DFT results

According to PW91, InLiO in P4/mmm (remark: doubtful) has a N(E) within ~0.4 eV of E<sub>F</sub> of 0.181 states/eV per atom.
At the r2SCAN level, WReS<sub>3</sub>Se in P3m1 shows a N(E) within ~0.2 eV of E<sub>F</sub> of 0.346 states/eV per atom, a spin polarization P close to the Fermi level of 68.12 % and a highest spin magnetic moment among all atomic sites of 0.769 Bohr magnetons.
According to PET-MAD-S 1.6 (machine-learned potential), Al<sub>4</sub>PSb<sub>2</sub>As in Pmm2 (external pressure of 2 GPa) (remark: without LO-TO splitting) has an ω<sub>max</sub>(Γ) of 399 cm^-1.
At the mBJ level, HgCd<sub>2</sub>SeTe<sub>2</sub> in P3m1 shows an electron effective mass m* of 0.09 m_e.
At the PBEsol level, MgZnO<sub>2</sub> in P-6m2 (-1.5% (10-10) biaxial strain, out-of-plane dimension fixed) (remark: without LO-TO splitting) shows an ω<sub>max</sub>(Γ) of 532 cm^-1.
According to PBE, K3CO3F in R-3c (+1% biaxial strain in the (10-10) plane) has a strain energy of 0.408 meV atom⁻¹ and a mean biaxial stress (tension positive) of 0.443 GPa.
According to LDA, SrHfSi3O9 in P-6c2 (remark: doubtful: it includes the strain energy of another functional's geometry) has a ΔH<sub>f</sub> of -3.32 eV atom⁻¹.
At the PBE level, YSc<sub>4</sub>InN<sub>6</sub> in C2 shows a ΔH<sub>f</sub> of -1.45 eV atom⁻¹.
According to PBE, Mo<sub>2</sub>Ga in P6<sub>3</sub>/mmc has a volume of 15.4 Å³ per atom.
According to PBEsol, Ag<sub>2</sub>In<sub>2</sub>SnSb in P-4m2 has a ΔH<sub>f</sub> of 0.00 eV atom⁻¹.
At the LDA level, In2PAs in Pmm2 shows a volume of 26.4 Å³ per atom.
According to PBE, GaAlP<sub>2</sub> in P3m1 has a volume of 20.9 Å³ per atom.
According to RPBE, MgCoTi2O6 in R3, no. 146 (+2.4% uniaxial deformation along [1-100]) has a magnetization M of 0.30 μ_B/atom.
According to HSE06, AgAuS in Cmcm has a computed bandgap energy of 0.83 eV.
At the MACE-MPA-0 (machine-learned potential) level, AgHP2O6 in R32 (remark: without LO-TO splitting) shows an ω<sub>max</sub>(Γ) of 1187 cm^-1.
According to PBE, CdZnSeTe in Pmm2 has an electron effective mass m* of 0.06 m_e.
According to PET-OMAD-S (machine-learned potential), alpha-tungsten monoboride in I4<sub>1</sub>/amd (-3% uniaxial deformation along [001]) has a volume of 10.2 Å³ per atom. As measured, unstrained WB (I41/amd) has a volume of 10.27 Å³/atom (diffraction).
At the PBE level, TiVSi<sub>2</sub> in Cmmm shows a volume of 13.8 Å³ per atom.
According to PBE+D3(BJ), TaWSSe<sub>3</sub> in P3m1 ((0001) plane strained biaxially by +2.25%) has a volume of 20.7 Å³ per atom.
At the LDA level, GaAl<sub>2</sub>BSb<sub>4</sub> in Pmm2 shows a volume of 25.3 Å³ per atom.
According to PBE, bcc metallic lead has a volume of 31.6 Å³ per atom. Experiment gives Pb (Fm-3m) a volume of 30.33 Å³/atom (diffraction).
According to PBE, tetragonal La<sub>2</sub>CoO<sub>4</sub> in I4/mmm (spins antiparallel between neighbouring (110) planes) has a volume of 13.3 Å³ per atom. In the lab, La2CoO4 (Cmce) shows a volume of 13.50 Å³/atom (diffraction).
According to SevenNet-0 (machine-learned potential), ZrTa<sub>2</sub>C<sub>3</sub> in P2<sub>1</sub>/m (uniaxial strain ∥ [001]: +1%, transverse dimensions constant) has a strain energy of 1.508 meV atom⁻¹ and a uniaxial stress (tension positive) of 4.067 GPa.
At the PBEsol level, silver indium ditelluride (AgInTe<sub>2</sub>) in I-42d shows a ΔH<sub>f</sub> of -0.22 eV atom⁻¹. In experiments on AgInTe2 (I-42d), the formation enthalpy is -123 kJ/mol.